DFT results

Formula; Space group; Method; Result; lab value
Y3Al5S12; Ia-3d, #230; r²SCAN; "average QTAIM charge of Y 2.08 e; average QTAIM charge of Al 2.37 e; average QTAIM charge of S -1.51 e"; -
Cs3BrCl2; P-3m1, #164; r2SCAN+rVV10 shifted to the HSE06 gap; "lowest photon energy with direct absorption coefficient α_dir ≥ 1 μm⁻¹ 5.84 eV; theoretical absorption threshold measured from the band-gap energy 0.05 eV; lowest photon energy with direct absorption coefficient α_dir ≥ 10 μm⁻¹ 6.37 eV; optical absorption coefficient for vertical transitions at a wavelength of 589 nm 0.00 per μm; theoretical maximum power conversion efficiency of a 0.5 μm thick solar cell from direct absorption 0.0 %"; -
Hg2NiTeO6; R-3, #148; HSE06; highest Ni on-site moment magnitude within atom-centered spheres 1.74 μB; -
monoclinic ZrO2; P21/c; r²SCAN; "average QTAIM charge of Zr 2.69 e; average QTAIM charge of O -1.34 e"; -
Cs3Tl3PbI8; R-3m, #166; r2SCAN+rVV10; "mean Cs Bader volume 40.9 Å3; mean Tl Bader volume 34.6 Å3; mean Pb Bader volume 27.4 Å3; mean I Bader volume 55.0 Å3"; -
K3U2ZrO9; P3m1, #156; HSE06; theoretical E_g 2.84 eV; -
Tl2AgUS4; P2/m, #10; r2SCAN+rVV10; μ_0M_s 0.060 T; -
TmMn4Al8; I4/mmm; r²SCAN; "Drude plasma frequency 2.61 eV; rms Fermi velocity ⟨v_F²⟩^(1/2) 3.73 ×10⁵ m/s; product of resistivity and mean free path 28.3 ×10⁻¹⁶ Ω m²; smallest intraband plasma frequency 2.31 eV; largest principal plasma frequency 3.14 eV; electrical resistivity times electron mean free path (ρ·λ) for transport along the best axis 19.3 ×10⁻¹⁶ Ω m²"; -
Zr8Rh3Cu; P4/mmm, #123; r²SCAN; ΔH_f -0.47 eV atom⁻¹; -
BiRhBr6; C2, #5; r2SCAN+rVV10; "bismuth 6s occupation number per atom 2.0; band center ε_6s − E_VBM of occupied Bi states -9.92 eV; bismuth 6p occupation number per atom 2.0; rhodium 4d occupation number per atom 7.8; band center ε_4d − E_VBM of occupied Rh states -2.26 eV; bromine 4p occupation number per atom 5.3"; -
CuWO4; P21/c, #14; r2SCAN+U; V/N 11.0 Å³ per atom; CuWO4 (P-1): volume = 11.02 Å³/atom (diffraction)
KAg3Cd(CN)6; P312; r²SCAN; "mean K Bader volume 20.8 Å3; mean Ag Bader volume 24.6 Å3; mean Cd Bader volume 14.8 Å3; mean C Bader volume 13.6 Å3; mean N Bader volume 21.2 Å3"; -